{"compound": "H2CdO2", "space_group": "P-3m1, trigonal", "method": "LDA", "shear modulus (Hill average) [GPa]": 27.30, "Young's modulus (Hill average) [GPa]": 71.86, "elastic constant C11 [GPa]": 130.8, "elastic constant C12 [GPa]": 67.81, "elastic constant C13 [GPa]": 36.34}
{"compound": "IrNi3Ge2Si2", "space_group": "Pm", "system": "+1% biaxial strain in the (001) plane", "method": "LDA", "computed band gap [eV]": 0.00}
{"compound": "Sc2GeSiO7", "space_group": "Cm, monoclinic", "method": "SevenNet-l3i5 (machine-learned potential)", "shear modulus (Hill average) [GPa]": 59.58, "Young's modulus (Hill average) [GPa]": 157.5, "Poisson's ratio (Hill average)": 0.322, "longitudinal speed of sound in a polycrystal [km/s]": 7.818, "transverse speed of sound in a polycrystal [km/s]": 4.009, "elastic Debye temperature [K]": 578.8}
{"compound": "WMoN2 (tungsten molybdenum nitride)", "space_group": "Pmc21, orthorhombic", "system": "biaxially strained by +1.5% in the (100) plane", "method": "r²SCAN", "density of states within about 0.2 eV of the Fermi level [states/eV per atom]": 0.368, "energy relative to the unstrained cell [meV/atom]": 10.98, "mean in-plane stress, positive in tension [GPa]": 11.44}
{"compound": "PbCaTi2O6 (lead calcium titanium oxide)", "space_group": "P4/mmm, tetragonal", "method": "mBJ", "remark": "doubtful", "mean electron mass [m_e]": 0.82}
{"compound": "Mg2ZnHgSTe3", "space_group": "Pmm2, orthorhombic", "method": "LDA", "mean electron mass [m_e]": 0.10}
{"compound": "zinc metastannate", "space_group": "C2/m, monoclinic", "method": "PBE+U", "computed band gap [eV]": 0.76, "measured": "ZnSnO3 (phase not stated): band gap = 3.5 eV (1e+20 carriers per cm³)"}
{"compound": "CuInCr4S8 (copper indium chromium sulfide)", "space_group": "F-43m, cubic", "method": "MACE-MPA-0 (machine-learned potential)", "remark": "without LO-TO splitting", "top optical phonon [cm-1]": 359}
{"compound": "MnB2", "space_group": "P6/mmm", "system": "on the lattice of TiB2", "method": "WC", "net moment [μB/atom]": 0.73, "measured": "unstrained MnB2 (AlB2 type, P6/mmm): saturation moment per atom = 0.0833 μB (bulk magnetic measurements)"}
{"compound": "HfSnS3Se", "space_group": "P3m1, trigonal", "system": "+2.4% uniaxial strain parallel to [1-100]", "method": "GW (G0W0@LDA)", "computed smallest direct gap [eV]": 1.801}
{"compound": "In3GaSe3S", "system": "sheet, ε_biax = -1.5% in plane", "method": "r²SCAN", "remark": "doubtful", "electron affinity [eV]": 4.11}
{"compound": "SnGeS2Se2", "space_group": "Pm", "method": "B3LYP", "computed smallest direct gap [eV]": 1.467}
{"compound": "SrAl2HfO6 (strontium aluminum hafnium oxide)", "space_group": "P4/mmm, tetragonal", "system": "P = 5 GPa", "method": "PET-OMAD-S (machine-learned potential)", "volume [Å³/atom]": 9.7}
{"compound": "Ce2YLuO6 (cerium yttrium lutetium oxide)", "space_group": "Pm, monoclinic", "method": "MACE-MPA-0 (machine-learned potential)", "volume [Å³/atom]": 14.4}
{"compound": "palladium disulfide", "space_group": "Pbca, orthorhombic", "system": "biaxially strained by -1% in the (001) plane", "method": "PBE+D3(BJ)", "lattice constant a [Å]": 5.455, "lattice constant b [Å]": 5.520, "lattice constant c [Å]": 7.261, "density [g/cm³]": 5.180, "mean distance to the nearest neighbour [Å]": 2.160, "shortest distance from Pd to its first shell of neighbours [Å]": 2.321, "measured": "PdS2 (Pbca): a = 5.46, b = 5.541, c = 7.531 Å (powder, on the paper's own axes); unstrained PdS2 (Pbca): density = 4.91 g/cm³"}
{"compound": "sodium iron arsenide", "space_group": "P4/nmm, tetragonal", "system": "+2% uniaxial strain parallel to [001]", "method": "WC", "remark": "doubtful; without LO-TO splitting", "top optical phonon [cm-1]": 306, "measured": "unstrained NaFeAs (P4/nmm): highest zone-centre phonon = 281 cm⁻¹ (single crystal, polarised Raman scattering)"}